{"formula": "Al8Sb7P", "sg": "F-43m", "xc": "HSE", "calculated bandgap energy [eV]": 1.25}
{"formula": "CaLiAs", "sg": "Pnma", "xc": "HSE", "calculated bandgap energy [eV]": 1.83}
{"formula": "In₂MgCu₂S₅", "sg": "C222₁", "xc": "HSE06 with spin-orbit coupling", "calculated bandgap energy [eV]": 1.56}
{"formula": "AgLi₃Se₂", "sg": "Ibam", "xc": "HSE", "calculated bandgap energy [eV]": 3.15}
{"formula": "SnSr₂", "sg": "Pnma", "xc": "HSEsol", "calculated bandgap energy [eV]": 0.50}
{"formula": "Ga₂Si₂O₇", "sg": "P1̄", "xc": "HSE", "calculated bandgap energy [eV]": 5.78}
{"formula": "Th₃AsN₃", "sg": "R3̄", "xc": "HSE", "calculated bandgap energy [eV]": 1.00}
{"formula": "V₂Ti₃Si₃", "sg": "P6₃/mcm", "xc": "r²SCAN", "calculated bandgap energy [eV]": 0.00}
{"formula": "AgYBaSe₃", "sg": "Cmcm", "xc": "HSE", "calculated bandgap energy [eV]": 2.07}
{"formula": "CdAsP", "sg": "I2₁2₁2₁", "xc": "an optimally tuned hybrid with spin-orbit coupling", "calculated bandgap energy [eV]": 1.19}
{"formula": "K₃O₃N", "sg": "I4cm", "xc": "r²SCAN", "calculated bandgap energy [eV]": 0.32}
{"formula": "zirconium pyrovanadate", "sg": "Pa3̄", "experiment": "optical gap 2.05 eV (ceramic, 298 K, UV-vis absorption)", "xc": "HSE", "calculated bandgap energy [eV]": 4.14}
{"formula": "AlBaBO₄", "sg": "Cm", "xc": "HSE", "calculated bandgap energy [eV]": 6.12}
{"formula": "rhombohedral diantimony triselenide", "experiment": "Sb2Se3 (phase not stated): band gap 1.2 eV (direct, approximate)", "xc": "HSE", "calculated bandgap energy [eV]": 0.32}
{"formula": "LaPt2GaSi", "sg": "P4/nmm", "xc": "r²SCAN", "calculated bandgap energy [eV]": 0.00}
{"formula": "ZnHg₂Te₃", "sg": "Cc", "xc": "GW (G₀W₀@r2SCAN)", "calculated bandgap energy [eV]": 0.57}
{"formula": "CrVSe2Cl2", "sg": "Pmm2", "xc": "HSE", "calculated bandgap energy [eV]": 0.59}
{"formula": "MnBaGeS₄", "sg": "Fdd2", "xc": "HSE", "calculated bandgap energy [eV]": 3.19}
{"formula": "ZnMg₄Se₅", "sg": "R3m", "xc": "r2SCANh", "calculated bandgap energy [eV]": 3.13}
{"formula": "Nb₂SbO₆F", "sg": "Imma", "xc": "HSE", "calculated bandgap energy [eV]": 3.08}
{"formula": "In₂TeS₄", "sg": "I4/m", "xc": "r2SCAN+rVV10", "calculated bandgap energy [eV]": 1.85}
{"formula": "MoLa₂O₆", "sg": "I4̄2m", "experiment": "band gap 3.65 eV (powder, absorption edge from reflection spectrum)", "xc": "HSE", "calculated bandgap energy [eV]": 5.01}
{"formula": "Mo₂Ca₃O₇", "sg": "Cmc2₁", "xc": "HSE", "calculated bandgap energy [eV]": 1.62}
{"formula": "YNiO3", "sg": "Pnma", "xc": "r²SCAN", "calculated bandgap energy [eV]": 0.00}
{"formula": "HgMgGe₂As₄", "sg": "I4̄", "xc": "HSE", "calculated bandgap energy [eV]": 0.71}
{"formula": "Cr₃Ba₄O₁₀", "sg": "I4/mmm", "xc": "r²SCAN", "calculated bandgap energy [eV]": 0.08}
{"formula": "In₃AgP₂Te₂", "sg": "P4̄m2", "xc": "GW (G₀W₀@r2SCAN)", "calculated bandgap energy [eV]": 0.72}
{"formula": "calcium ferrite-type CaAl₂O₄", "xc": "HSE", "calculated bandgap energy [eV]": 6.76}
{"formula": "Mn5Ge", "sg": "Cmmm", "xc": "revTPSS", "calculated bandgap energy [eV]": 0.00}
{"formula": "Sr2Sc2O5", "sg": "Ima2", "xc": "HSE", "calculated bandgap energy [eV]": 4.71}
{"formula": "alpha-lithium metagallate", "sg": "R3̄m", "experiment": "LiGaO2 (Pna21): band gap 5.6 eV (powder, optical band gap)", "xc": "GW (G₀W₀@r2SCAN)", "calculated bandgap energy [eV]": 6.87}
{"formula": "Ba₂OBr₂", "sg": "Ibam", "xc": "HSE", "calculated bandgap energy [eV]": 4.52}